Formula & Symmetry & Case & Method & Remark & Calculated smallest direct gap [eV] & experimental value \\
\hline
hambergite (Be2(BO3)(OH)) & - & - & PBE+D3 & - & 6.04 & - \\
CoTiO3 & R-3 & - & HSEsol & - & 3.55 & - \\
CaIrO3 & Cmcm & - & HSE06+D3 & - & 1.48 & - \\
siderite (FeCO3) & R-3c, no. 167 & - & PBE0 & - & 4.60 & - \\
CdSc2S4 & Fd-3m, no. 227 & - & hybrid DFT (HSE06) & - & 1.97 & optical gap 2.3 eV (spinel, optical absorption) \\
Er3Al5O12 & Ia-3d & - & B3LYP & 4f levels left out & 6.78 & - \\
α-V2O5 & Pmmn, no. 59 & - & PBE0 & - & 4.84 & smallest direct gap 2.3 eV (powder, diffuse reflectance) \\
B1 KH & - & - & r2SCANh & - & 4.51 & - \\
tetragonal BiOBr & P4/nmm, no. 129 & - & rev-vdW-DF2 & - & 2.28 & smallest direct gap 3.0 eV (293 K, optical absorption) \\
CaMn2O4 & Pbcm, no. 57 & - & HSE06+D3 & - & 3.75 & - \\
cadmium thiogallate (CdGa2S4) & - & - & r2SCANh & - & 3.35 & smallest direct gap 3.25 eV (thiogallate, 300 K, forbidden transition, optical) \\
tetragonal CsO2 & - & - & r2SCANh & - & 1.94 & - \\
Cs2HgSn3S8 & P212121 & on the r2SCAN+rVV10 structure & HISS & - & 3.04 & band gap 2.72 eV (orthorhombic) \\
Bi7O5F11 & C2, no. 5 & based on the r2SCAN crystal structure & HSE06 with spin-orbit coupling & - & 4.75 & band gap 4.05 eV (UV-vis diffuse reflectance) \\
rock-salt MgS & - & - & B3LYP & - & 5.11 & - \\
Sr(OH)2 & Pnma & - & r2SCAN0 & - & 7.20 & - \\
KGaSnSe4 & I222, no. 23 & geometry: r2SCAN-rVV10 & G0W0@r2SCAN & - & 3.31 & KGaSnSe4 (γ, cubic, Pa-3): band gap 2.1 eV \\
bismite (Bi2O3) & - & - & BLYP & - & 2.60 & Bi2O3 (β, tetragonal, P-421c): band gap 2.58 eV \\
euclase (BeAlSiO4(OH)) & - & - & BLYP & - & 5.55 & - \\
crednerite CuMnO2 & - & r2SCAN+U relaxed structure & B3LYP & - & 2.81 & - \\
SrGa2O4 & P21/c, no. 14 & - & HSE06+D3 & - & 5.03 & - \\
CsBi3Se5 & Pnma & - & vdW-DF3-opt2 & - & 1.04 & - \\
monoclinic HfO2 & P21/c & - & revPBE & - & 4.16 & smallest direct gap 5.61 eV (monoclinic, powder, 300 K, diffuse reflectance) \\
anosovite-type Ta3N5 & - & based on the r2SCAN crystal structure & an optimally tuned hybrid with spin-orbit coupling & - & 2.30 & - \\